Computed values

We ran r²SCAN+U on Tl2CuFeF6 [I4/mmm] and found that its density is 7.15 g/cm³.

When RhMoF6 [No. 225] is calculated with DFT (r2SCAN), the density is 3.63 g/cm³, the energy above competing phases is 190 meV/atom, the cohesive energy is 4.20 eV/atom and the states at Fermi level is 0.41 per eV per atom.

When BaCa2Sb2 [No. 139] is calculated with r²SCAN+rVV10, the density is 4.18 g/cm³, the energy above competing phases is 155 meV/atom and the cohesive energy is 3.58 eV/atom.

When MnPtO4 [No. 109] is calculated with r²SCAN+U, the density is 8.63 g/cm³ and the energy above competing phases is 20 meV/atom.

When lithium cesium sulfate [No. 216] is calculated with DFT (PBEsol), the density is 3.30 g/cm³.

We ran r²SCAN+U on Ca2MnFe2O8 [No. 5] and found that its net magnetic moment is 0.00 μB/atom.

We ran DFT (r2SCAN) on LiAg3SeS [No. 187] and found that its density is 5.52 g/cm³, its cohesive energy is 3.00 eV/atom and its states at Fermi level is 0.32 per eV per atom.

We ran DFT (r2SCAN) on ScFe6Ga6 [Immm] and found that its net magnetic moment is 1.10 μB/atom.

When Li2AgCuF6 [No. 148] is calculated with hybrid DFT (HSE06), the net magnetic moment is 0.00 μB/atom.

When WFeSi [No. 62] (spin-unpolarized) is calculated with DFT (r2SCAN), the density is 11.96 g/cm³, the cohesive energy is 5.93 eV/atom and the states at Fermi level is 0.288 per eV per atom.

We ran r²SCAN+D4 on Nb3I7 [P-1] and found that its net magnetic moment is 0.00 μB/atom.

We ran hybrid DFT (HSE06) on Ga2SnCl8 [No. 12] and found that its calculated band gap is 4.34 eV.

When Li2BaSnS4 [No. 121] is calculated with hybrid DFT (HSE06), the calculated least direct gap is 3.58 eV. Measurements on it find a band gap of 3.07 eV (powder).

When sodium tetrachloropalladate(II) [No. 123] is calculated with r²SCAN+rVV10, the volume is 23.1 Å³/atom. In the lab, Na2PdCl4 (P4/ncc) shows a volume of 24.56 Å³/atom (diffraction).

When W6Co7 [No. 166] is calculated with DFT (PBE), the largest atomic moment is 1.08 μB, the magnetisation is 0.13 T, the size of the spin polarisation at Fermi level is 8 % and the lead of parallel spins over the best other order is 0.0 meV per magnetic atom.

When NiCoFeO4 [Imma] is calculated with r²SCAN+U, the volume is 10.2 Å³/atom.

We ran DFT (r2SCAN) on barium tetrafluoroborate [No. 12] and found that its volume is 12.6 Å³/atom. Experiment gives it a volume of 12.61 Å³/atom (200 K, diffraction).

When RbMo2F6 [No. 119] is calculated with r²SCAN+U, the formation energy is -2.64 eV/atom.

When Fr2ThCdPo4 [No. 5] is calculated with r²SCAN+rVV10, the density is 6.88 g/cm³.

We ran DFT (PBE) on Co2MnS6 [No. 14] and found that its shear modulus is 94 GPa and its Young's modulus is 227 GPa.

We ran DFT (r2SCAN) on RbCrMo2O8 [No. 147] (remark: the magnetic order is undecided) and found that its net magnetic moment is 0.00 μB/atom.

We ran r²SCAN+U on K2NiF4-type K2CoF4 [I4/mmm] and found that its largest atomic moment is 2.63 μB, its magnetisation is 0.00 T and its lead of parallel spins over the best other order is -36 meV per magnetic atom.

We ran DFT (r2SCAN) on Lu3O4F [Cc] and found that its net magnetic moment is 0.00 μB/atom.

When SrBe2(PO4)2 [P-3] is calculated with G0W0 from r²SCAN, before the exciton, the calculated band gap by G0W0, before the exciton is 9.95 eV.